How well do first-principles methods describe SiO2 (C2/m)?

Volume: calculated: r²SCAN+rVV10 16.78 Å³/atom; BEEF-vdW 17.12 Å³/atom; DFT-r2SCAN 19.76 Å³/atom | lab: 19.52 Å³/atom (340 K, diffraction)